Calculated properties

Compound	Space group	Case	expt.	Theory	Remark	Atomic volume [Å3/atom]
ordered Ta1.75Nb0.25C	Pm	-	-	HSE	-	13.7
Si2CGe	C2/m	-	-	GFN1-xTB (tight binding)	doubtful: a label or description may not fit the structure that was computed	17.7
SrVAlS4	P4/nbm	-	-	GGA-PBEsol	-	22.9
Mo-Al compound MoAl5	P6322	-	volume 15.43 Å³/atom (diffraction)	EAM (force field)	-	17.0
HfZr2Pt4Ge4	Immm	at 2 GPa	-	PET-OMat-S (machine-learned potential)	-	17.3
Cs2FeBrF6	I4/mmm	-2.4% uniaxial strain along [110]	-	GGA-PBEsol	-	19.5
ordered RuSi0.75Ge0.25	R3	+1.2% [1-100] uniaxial strain	-	HSE	-	13.2
platinum nickel palladium silicide Pt5NiPdSi2	I-4m2	-	-	GGA-PBEsol	-	15.6
In2GaBNP3	P1	under biaxial strain of -1% in the (010) plane	-	GGA-PBEsol	-	17.1
spinel titanium disulphide	-	-	TiS2 (C2/m): volume 39.12 Å³/atom (diffraction)	LDA	-	17.9
rubidium lead chloride Rb2PbCl4	C2/m	-	-	GGA-PBEsol	-	31.7
bismuth tin selenide Bi4SnSe4	C2/m	-	-	PET-OMat-S (machine-learned potential)	-	33.2
PbH3Cl	Cmc21	-	-	vdW-DF	-	20.0
molybdenum hemicarbide	I4/mcm	-	-	GGA-PBEsol	-	11.5
titanium vanadium carbide Ti5VC2	Pm	-	-	GGA-PBEsol	-	13.7
Mn-Au-Cu compound Mn2Au4Cu3	C2/m	-	-	PET-OMat-S (machine-learned potential)	-	15.2
Ir-Pb compound Ir2Pb	Pnma	-	-	LDA	-	16.7
NaLaIn2Cl6	R3	-	-	B3PW91	-	33.4
copper cadmium tin selenide	C2	-	Cu2CdSnSe4 (I-42m): volume 24.26 Å³/atom (diffraction)	r²SCAN	-	24.6
NbSiSe	P4/nmm	under biaxial strain of -0.8% in the (001) plane	-	r²SCAN+D3(BJ)	-	18.0
magnesium zinc oxide MgZn5O6	C222	under biaxial strain of -0.8% in the (010) plane	-	GGA-PBEsol	-	11.8
InAlSe3	Cmc21	-1.5% biaxial strain in the (010) plane	-	HSE06+D3	-	25.4
In4SiO8	C2/m	-	-	MACE-MPA-0 (machine-learned potential)	-	13.6
NbAlW2Ru4Co8	I4mm	-	-	GGA-PBEsol	-	12.1
HfGeSi2O8	P3	under biaxial strain of +0.8% in the (0001) plane	-	GGA-PBEsol	-	19.0
tin silicide SnSi2	Pmna	+2% [010] uniaxial strain	-	GFN1-xTB (tight binding)	-	25.0
AsSb	P63/mmc	-	AsSb (R-3m): volume 25.35 Å³/atom (diffraction)	r²SCAN+rVV10	-	24.6
Ge6SnSi3C6	Pm	under biaxial strain of +1% in the (001) plane	-	GGA-PBEsol	-	14.2
potassium ferrate(V)	I4/mmm	-	K3FeO4 (Pnma): volume 17.15 Å³/atom (diffraction)	SCAN+rVV10	-	16.9
niobium tantalum iridium oxide Nb2TaIrO8	Imm2	-	-	r²SCAN	-	11.6
C16H4Cl4N4	P-1	under biaxial strain of -0.5% in the (010) plane	unstrained C16H4Cl4N4 (P-1): volume 12.89 Å³/atom (296 K, diffraction)	PET-OMAD-S+D3(BJ) (machine-learned potential)	doubtful: it relaxed to a cell whose proportions differ from the given one's by over 8%	12.2
nickel silver tin antimonide Ni3AgSn2Sb	Cm	P = 16 GPa	-	GGA-PBEsol	-	15.2